| Compound | Space group | System | Theory | Remark | Result | expt. |
|---|---|---|---|---|---|---|
| NbO₆PbTi₂ | P4/mmm | - | PBE | - | density 6.835 g/cm³; mean distance to the nearest neighbour 2.088 Å; lattice constant a 3.915 Å; lattice constant c 7.796 Å; mean distance from the Nb site to its 12 nearest neighbours 2.667 Å | - |
| AsGa₆P₅ | C222 | - | r²SCAN | - | formation energy -0.51 eV/atom | - |
| N₄Si₃Zr | R3̄m | - | SevenNet-l3i5 (machine-learned potential) | - | lowest optical phonon at the zone centre (negative if imaginary) -228.8 cm⁻¹ | - |
| AgI | F-43m | +3% biaxial strain in the (001) plane | HSE06 | - | calculated smallest direct gap 2.442 eV | unstrained AgI (sphalerite, F-43m): band gap 2.91 eV (4 K, direct) |
| ordered Cs₀.₅Rb₀.₅MgCl₃ | P6̄m2 | - | MACE-MPA-0 (machine-learned potential) | - | volume 29.2 Å³/atom | - |
| B₄ThW | Cmmm | - | SevenNet-0 (machine-learned potential) | - | bulk modulus 190 GPa | - |
| ordered YSc₀.₅In₀.₅N₂ | C2/m | (100) plane strained biaxially by -1% | PBE | - | volume 13.3 Å³/atom | - |
| BiGaSe₂Te | R3m | - | r2SCAN+D3(BJ) | - | volume 26.8 Å³/atom | - |
| VNbS4 | - | sheet, -2% uniaxial strain along a shortest lattice vector | PBE | - | magnetic moment 0.29 μB/atom | - |
| CoOPtSe | R3m | +1.5% strain applied along the [112̄0] axis | PBE | - | lattice constant a 3.135 Å; lattice constant c 19.95 Å; density 10.13 g/cm³; mean distance to the nearest neighbour 2.073 Å; shortest distance from Co to its first shell of neighbours 2.055 Å; longest distance from Co to its first shell of neighbours 2.249 Å | - |
| CuO | P4₂/mmc | -2% strain applied along the [110] axis | AM05 | - | volume 10.8 Å³/atom | unstrained CuO (C2/c): volume 10.11 Å³/atom (diffraction) |
| Ga2B3N4Sb | R3m | - | PBE+D3(BJ) | - | volume 10.1 Å³/atom | - |
| ordered GaSe₀.₅S₀.₅ | - | freestanding sheet | PBE | without LO-TO splitting | highest zone-center phonon 325 cm-1 | - |
| NiSi₂ | I4/mcm | (001) plane strained biaxially by +2.4% | PBEsol | - | lattice constant a 5.640 Å; lattice constant c 4.782 Å; density 5.016 g/cm³; mean distance to the nearest neighbour 2.428 Å; shortest distance from Ni to its first shell of neighbours 2.391 Å; longest distance from Ni to its first shell of neighbours 2.446 Å | unstrained NiSi2 (cubic, Fm-3m): density 4.803 g/cm³ |
| CHfMoN | I4̄m2 | - | r²SCAN | - | formation energy -0.87 eV/atom | - |
| AgAl₂CuSc₄ | P4/mmm | (001) plane strained biaxially by +2%, remaining dimensions unchanged | MACE-MPA-0 (machine-learned potential) | - | energy relative to the unstrained cell 7.365 meV/atom; mean in-plane stress, positive in tension 2.947 GPa | - |
| HfWO5 | Pmm2 | +2% biaxial strain in the (001) plane, other dimensions held | PBEsol | - | energy relative to the unstrained cell 15.50 meV/atom; mean in-plane stress, positive in tension 8.822 GPa | - |
| ordered Ga₀.₅Al₀.₅As₀.₅P₀.₅ | Pm | -3% strain applied along the [010] axis | PBE | - | hole mass (harmonic mean over directions) 0.226 m_e | - |
| S₈TaW₃ | Cm | (100) plane strained biaxially by +2% | LDA | - | volume 17.4 Å³/atom | - |
| In₂O₆SnZn | P6̄m2 | - | r²SCAN | - | volume 12.8 Å³/atom | - |
| As₃Mn₂SbV₃ | P2/m | - | PBE | - | lattice constant a 9.246 Å; lattice constant b 3.293 Å; lattice constant c 9.616 Å; β of the conventional cell 90.80 ° | - |
| ordered Hg₀.₈₇₅Zn₀.₁₂₅Se₀.₃₇₅Te₀.₆₂₅ | R3m | - | PBEsol | - | formation energy -0.18 eV/atom | - |
| CoMgO₄V | Pnma | - | PBE+U | - | volume 10.2 Å³/atom | - |
| Al₂O₅Zr | Cmcm | [100], [001] shear strain component = +2.25% | rigid-ion Morse (force field) | - | energy relative to the unstrained cell 1.705 meV/atom; shear stress 2.167 GPa | - |
| ordered Sc₀.₆Al₀.₄N | C2/m | - | PET-OMAD-S (machine-learned potential) | - | volume 10.1 Å³/atom | - |
| ZrSnSe4 | - | sheet, -1.2% biaxial strain in its plane | r²SCAN | - | density of states within about 0.2 eV of the Fermi level 0.122 states/eV per atom; energy relative to the unstrained cell 3.003 meV/atom; mean in-plane stress, positive in tension -0.962 N/m | - |
| Pb2ZrRuO6 | Pmm2 | - | SevenNet-0 (machine-learned potential) | - | lowest optical phonon at the zone centre (negative if imaginary) -49.92 cm⁻¹ | - |
| HfTa2C3 | P-3m1 | -1.2% biaxial strain in the (0001) plane | r²SCAN | - | density of states within about 0.2 eV of the Fermi level 0.262 states/eV per atom | - |
| As₂Ga₃Sb | P3m1 | - | PBE | - | volume 26.0 Å³/atom | - |
| C₂MoV | R3̄m | - | PBE | - | density of states within about 0.2 eV of the Fermi level 0.556 states/eV per atom; mean Fermi velocity 5.177 10⁵ m/s | - |
| TiMoVN3 | Imm2 | at 6 GPa | WC | - | calculated band gap 0.00 eV | - |
| BiI₆K₂Rb | Fm3̄m | - | SevenNet-0 (machine-learned potential) | - | formation energy -1.13 eV/atom | - |